DFT results

| Formula | Symmetry | System | Method | Remark | Result | measured |
|---|---|---|---|---|---|---|
| Ru₄Mn₂Mo₅Ta | No. 107 | - | HISS | - | density of states within about 0.4 eV of the Fermi level 0.668 states/eV per atom | - |
| AlSe | No. 186 | sheet, 1 layer | r2SCAN | - | ionization potential 6.06 eV | - |
| GdAu2Si2 | I4/mmm | (100) surface, 8.5 Å film | r2SCAN | - | surface energy 1.22 J/m² | - |
| BaLiAs | No. 187 | barium-site yttrium (Y_Ba), 1 in 8 | r2SCAN+D3(BJ) | - | net spin moment of the cell 1 μB; largest spin moment on one atom 0.082 μB | - |
| Ag₂Au₂Mg₃ | No. 166 | (112̄0)-oriented surface, 9.2 Å film | PBEsol | - | work function 4.20 eV | - |
| PoI₄ | No. 2 | iodine-site selenium (Se_I) (2-fold site), 1 in 24 | HSE06+D3(BJ) | doubtful | computed widest gap near the Fermi level 1.350 eV | - |
| AgPdSr₂ | - | (110) film, about 13 Å thick | TM | - | work function 2.59 eV | - |
| VAlO₄ | No. 13 | neutral oxygen vacancy defect (Va_O) (next to 2 Al and 1 V), 24-atom cell | PBEsol+DMFT | - | largest lasting moment of a d shell in the paramagnet 0.964 μB; largest instantaneous moment of a d shell 1.575 μB | - |
| Nb₂SnPtS₈ | No. 6 | sheet, 2 layers | rVV10 | - | cleavage energy 0.46 J/m² | - |
| YbNi | - | (010) film, about 10 Å thick, with Pt for the outermost Ni | HSE06 | 4f moments left out | net moment 0.00 μB per atom | - |
| ZnPt₅ | No. 123 | - | r2SCAN | - | density of states within about 0.2 eV of the Fermi level 1.169 states/eV per atom | - |
| RhCo | P3m1 | Ag substituting for Rh (site 5 of 7), 14.3% Ag | LDA | - | density of states within about 0.4 eV of the Fermi level 1.313 states/eV per atom; spin polarisation near the Fermi level -14.82 %; net spin moment of the cell 12.87 μB; largest spin moment on one atom 1.774 μB | - |
| InZnCaBa | No. 216 | - | TM | - | density of states within about 0.4 eV of the Fermi level 0.750 states/eV per atom | - |
| GaAl2N3 | C2/m | C substituting for N (site 1 of 4), 1 in 18 | HSE06 | - | computed widest gap near the Fermi level 3.557 eV; computed gap between filled and empty levels 0.000 eV | GaAl2N3 (alloy, P63mc): band gap 4.87 eV (film, optical transmittance and reflectance) |
| AlGaInP₃ | No. 9 | (010)-oriented surface, 17.8 Å film | PBEsol | - | ionization potential 5.34 eV | - |
| Ga₄CuY₅ | No. 123 | - | LDA | doubtful: it includes the strain energy of another functional's geometry | energy of formation -0.56 eV per atom | - |
| NbSiSe | No. 129 | sheet, 3 layers | HSE06+D3(BJ) | - | computed band gap 0.00 eV | - |
| CsCl-type CuGd | - | (110)-oriented surface, 9.7 Å film | r2SCAN | - | density of states within about 0.2 eV of the Fermi level 0.874 states/eV per atom; spin polarisation near the Fermi level 11.60 %; largest spin moment on one atom 7.253 μB | - |
| ZrTa2Nb3 | P4/mmm | (110) surface, 7.0 Å film | PET-OMAD-S (machine-learned potential) | - | surface energy 2.01 J/m² | - |
| MnFe7Pd6Ni2 | C2 | - | PBEsol | - | mean distance from Mn to its 12 nearest neighbours 2.627 Å; mean distance from Fe to its 12 nearest neighbours 2.619 Å | - |
| InAlCoZr₃Hf₃ | No. 174 | - | r2SCAN | - | computed band gap 0.00 eV | - |
| Pt4NiCu5 | - | (100) film, about 13 Å thick (on the ordered crystal's own axes) | BLYP | - | density of states within about 0.2 eV of the Fermi level 0.814 states/eV per atom; spin polarisation near the Fermi level -20.85 %; largest spin moment on one atom 0.592 μB | - |
| anti-PbCl2-type Rb₂Te | - | (001)-oriented surface, 10.9 Å film | r2SCAN | - | computed band gap 2.09 eV | bulk Rb2Te (phase not stated): band gap 3.3 eV |
| W₅Ta₇ | No. 65 | neutral tungsten-on-tantalum antisite defect (W_Ta) (next to 8 Ta), 24-atom cell, W-rich | PBEsol | - | defect formation energy -0.33 eV | - |
| InLaMgSr | No. 99 | (110)-oriented surface, 5.6 Å film | MVS | - | density of states within about 0.2 eV of the Fermi level 0.914 states/eV per atom | - |
| AlNaSe₂ | No. 122 | - | PBEsol | - | hole mass (harmonic mean over directions) 0.547 m_e; shear modulus (Hill average) 9.30 GPa; Young's modulus (Hill average) 25.25 GPa; elastic constant C11 67.17 GPa; elastic constant C12 24.90 GPa; elastic constant C13 26.45 GPa | - |
| La4In3GaO12 | P-1 | - | HSE06 | - | density 7.140 g/cm³; mean distance to the nearest neighbour 2.145 Å; lattice constant a 5.658 Å; lattice constant b 5.857 Å; lattice constant c 8.152 Å; mean distance from In to its 6 nearest neighbours 2.163 Å | - |
| TiNi2Si6 | P-3m1 | neutral Ni vacancy, 36-atom cell | PBEsol | - | density of states within about 0.4 eV of the Fermi level 0.397 states/eV per atom | - |
| SnPt₂Ca₂ | No. 12 | tin-site indium (In_Sn), 1 in 6 | rev-vdW-DF2 | doubtful: it includes the strain energy of another functional's geometry | substitution energy 0.00 eV | - |
| PdCoLaP₂ | No. 129 | (110)-oriented surface, 6.2 Å film | LDA | doubtful: it includes the strain energy of another functional's geometry | surface energy 1.57 J/m² | - |
| Al₂InNAs₂ | No. 156 | (112̄0)-oriented surface, 5.8 Å film | LDA | doubtful: it includes the strain energy of another functional's geometry | surface energy 0.89 J/m² | - |
| PdBaO₃ | No. 12 | (100)-oriented surface, 4.9 Å film | PBEsol+DMFT | - | largest lasting moment of a d shell in the paramagnet 0.000 μB; largest instantaneous moment of a d shell 1.108 μB | - |